Calculated properties

Within DFT-PBEsol, simple cubic Sb (remark: doubtful) is found to have a density of states within about 0.2 eV of the Fermi energy of 0.479 states/eV per atom.
Fe3Co5 [Pmm2] was studied in revTPSS, where its density of states within about 0.2 eV of the Fermi energy equals 0.769 states/eV per atom, its spin polarisation in the vicinity of the Fermi level equals -63.75 % and its max. atomic spin moment m_s equals 2.749 Bohr magnetons.
GeYSbS4 [I-4m2] was studied in DFT-PBE (remark: without LO-TO splitting), where its highest optical phonon frequency at Γ equals 248 cm-1.
Within DFT-r2SCAN, AgSn2 [P6/mmm] (at 6 GPa) is found to have a mean atomic volume of 22 A^3/atom.
A sheet of W2S3Se (+1.5% uniaxial strain along a shortest lattice vector, other dimensions held) was studied in DFT-PBEsol, where its mean nearest-neighbour (NN) spacing equals 2.417 Å, its geometric thickness (center to center of the outermost atoms) equals 3.273 Å, its shortest W–neighbor distance in the first coordination shell equals 2.390 Å and its maximum distance from W to its first-shell neighbors equals 2.530 Å.
Within MACE-MPA-0 (machine-learned potential), In3Na5O4 (indium sodium oxide) [Cmmm] is found to have a compression modulus of 38 GPa.
Within DFT-PBE, TaVNb2O10 (tantalum vanadium niobium oxide) [P1] (-4.5% biaxial strain in the (010) plane) is found to have an elastic strain energy of 37.63 meV atom⁻¹ and an average in-plane normal stress (+ tensile, − compressive) of -9.151 GPa.
Within PET-OMat-S (machine-learned potential), RhCo4Ni2 [R3m] (-1.5% biaxial strain in the (0001) plane) is found to have a mean atomic volume of 11 A^3/atom.
GaAl2As3 [Imm2] was studied in DFT-HSE06, where its calculated minimum direct band gap equals 2.265 eV.
La2FeSnO6 (lanthanum iron tin oxide) [Fm-3m] (at 10 GPa) was studied in DFT-PBE, where its lattice parameter a equals 7.944 Å, its density equals 7.266 g/cm3, its mean nearest-neighbour (NN) spacing equals 2.142 Å and its average nearest-neighbor distance at the 6-coordinate Fe site equals 1.971 Å.
Within DFT (LDA), TiFeI6 (titanium iron iodide) [R3] is found to have an E_f of -1.0 eV/atom.
Within PET-OMAD-S (machine-learned potential), Na4Au2CTe [Amm2] is found to have a mean atomic volume of 23 A^3/atom.
Within DFT-r2SCAN, In6PAs5 [Cm] (-3% biaxial strain in the (100) plane) is found to have a calculated bandgap of 0.2 eV.
ordered Mg0.5Zn0.5O [Cm] (-1% uniaxial strain along [100]) was studied in PET-OMat-S (machine-learned potential), where its elastic strain energy equals 0.455 meV atom⁻¹ and its uniaxial stress (+ tensile, − compressive) equals -1.173 GPa.
rutile SnO2 was studied in DFT-PBEsol, where its calculated bandgap equals 1.0 eV. Experiment gives it a band gap of 3.6 eV (n-type).
Within DFT-r2SCAN, hcp Y [P63/mmc] (+0.75% uniaxial strain along [11-20]) is found to have a calculated bandgap of 0.0 eV. As measured, unstrained Y (α, P63/mmc) has a band gap of 0 eV (a metal, no gap).
Within DFT (LDA), K2CaH2Cl2 [P4/mmm] (remark: doubtful: it includes the strain energy of another functional's geometry) is found to have an E_f of -1.4 eV/atom.
Within DFT-PBEsol, ilmenite CdTiO3 [R-3] (remark: without LO-TO splitting) is found to have a highest optical phonon frequency at Γ of 675 cm-1. When CdTiO3 (R-3) is measured, the highest zone-centre phonon is 694 cm⁻¹ (powder, Raman spectroscopy).
kesterite Cu2ZnSnS4 was studied in PET-OMat-S (machine-learned potential), where its mean atomic volume equals 20 A^3/atom. In the lab, it shows a volume of 20.02 Å³/atom (293 K, diffraction).
K2CdSe2O6 [R-3m] (+0.5% biaxial strain in the (0001) plane) was studied in DFT-PBEsol, where its elastic strain energy equals 0.345 meV atom⁻¹ and its average in-plane normal stress (+ tensile, − compressive) equals 0.673 GPa.
Within DFT-PBEsol, wurtzite CuCl [P63mc] (-3% uniaxial strain along [11-20]) is found to have a calculated minimum direct band gap of 0.454 eV. As measured, unstrained CuCl (F-43m) has a band gap of 3.4 eV (direct).
In2GaAlO6 (indium gallium aluminum oxide) [R3] (+2.4% uniaxial strain along [1-100]) was studied in DFT-PBE, where its mean atomic volume equals 11 A^3/atom.
Within DFT (LDA), SiSe2 [P6222] is found to have a m_e* of 0.16 m0.
Within DFT-PBEsol, intermetallic Zr2PtNi [Amm2] is found to have a mean atomic volume of 18 A^3/atom.